DFT results

PbLa2SnO6 (space group R3) | SevenNet-l3i5 (machine-learned potential) | B0 93 GPa
zincblende Si₀.₅Ge₀.₅ | PBE | B0 74 GPa
InSb (space group F-43m), on the lattice of GaSb | MACE-MPA-0 (machine-learned potential) | B0 91 GPa [lab value: unstrained InSb (F-43m): bulk modulus 46.9 GPa (298 K, from single-crystal elastic constants)]
SC16 gallium arsenide | PET-OMat-S (machine-learned potential) | B0 56 GPa [lab value: GaAs (F-43m): bulk modulus 74.8 GPa (single crystal, 300 K, from single-crystal elastic constants)]
orthorhombic O10 Sn3 Ti2 (space group Cmmm, no. 65) | rigid-ion Morse (force field) | B0 219 GPa
trigonal As4 Ga3 In3 Sb2 (space group P3m1, no. 156) | PET-OMat-S (machine-learned potential) | B0 47 GPa
BaSn2Bi2 (space group P-3m1) | PET-OMat-S (machine-learned potential) | B0 24 GPa
rhombohedral Al1 In3 P1 Sb3 (space group R3m, no. 160) | PBEsol | B0 49 GPa
trigonal Be3 Hg1 S4 (space group P3m1, no. 156) | PBE | B0 76 GPa
orthorhombic Si4 Ti1 V1 (space group Amm2, no. 38) | PET-OMat-S (machine-learned potential) | B0 142 GPa
cubic thallium chloride (TlCl) (space group Fm-3m, no. 225) | PBE+SOC | B0 18 GPa [lab value: TlCl (Pm-3m): bulk modulus 24 GPa (adiabatic)]
S (space group P3121) | PBEsol (remark: doubtful) | B0 12 GPa [lab value: S (Fddd): bulk modulus 7.61 GPa (298 K)]
trigonal Cs4 F12 Pt1 Rh1 (space group P-3m1, no. 164) | PBE | B0 15 GPa
NiCuAl2 (space group P2/m) | EAM (force field) (remark: doubtful: it relaxed to a cell whose proportions differ from the given one's by over 8%) | B0 85 GPa
rhombohedral Ag3 Co2 (space group R-3m, no. 166) | MACE-MPA-0 (machine-learned potential) | B0 117 GPa
hexagonal molybdenum diboride (MoB₂) (space group P6/mmm, no. 191), keeping the VB₂ lattice | PBEsol | B0 507 GPa [lab value: MoB2 (P6/mmm): bulk modulus 317 GPa (powder, synchrotron XRD in a diamond anvil cell to 32.1 GPa)]
orthorhombic Ga1 Lu1 Sn1 (space group Imma, no. 74) | PET-OMAD-S (machine-learned potential) | B0 67 GPa
monoclinic Ge1 In2 O8 Zn3 (space group Cm, no. 8) | SevenNet-0 (machine-learned potential) | B0 145 GPa
matlockite (PbFCl) (space group P4/nmm) | PBEsol | B0 58 GPa
rhombohedral Bi2 Fe1 O6 Ru1 (space group R3, no. 146) | PET-OMat-S (machine-learned potential) | B0 104 GPa
cubic Ba2 Nb1 O6 Ru1 (space group Fm-3m, no. 225) | SevenNet-l3i5 (machine-learned potential) | B0 166 GPa
Fe2Pt3Ni3 (space group Pmmm) | EAM (force field) | B0 194 GPa
monoclinic Ge6 Pb1 Si5 (space group Cm, no. 8) | SevenNet-l3i5 (machine-learned potential) | B0 65 GPa
CuSe (space group F-43m) | LDA | B0 87 GPa
monoclinic Cd1 Ni1 Se1 Te1 (space group Cm, no. 8) | PET-OMat-S (machine-learned potential) | B0 51 GPa
orthorhombic ordered Sn₀.₂Si₀.₈C (space group Imm2, no. 44) | PBEsol | B0 201 GPa
h-scandium nitride | PET-MAD-S 1.6 (machine-learned potential) | B0 155 GPa [lab value: ScN (Fm-3m): bulk modulus 221 GPa (powder, synchrotron XRD in a diamond anvil cell to 53.9 GPa)]
hexagonal Ag4 In6 K1 (space group P-6m2, no. 187) | PET-OMAD-S (machine-learned potential) | B0 52 GPa
tetragonal Ag1 Br2 Na1 (space group P4/mmm, no. 123) | PBEsol | B0 36 GPa
cubic germanium telluride | PBEsol | B0 57 GPa [lab value: GeTe (R3m): bulk modulus 36.7 GPa (resonant ultrasound spectroscopy at room temperature)]
tetragonal As1 C1 Mg2 Y1 (space group P4mm, no. 99) | PBEsol (remark: doubtful: it relaxed to a cell whose proportions differ from the given one's by over 8%) | B0 79 GPa
orthorhombic Ag2 Ge1 Si1 Sr2 (space group Pmm2, no. 25) | PET-OMat-S (machine-learned potential) (remark: doubtful: it relaxed to a cell whose proportions differ from the given one's by over 8%) | B0 44 GPa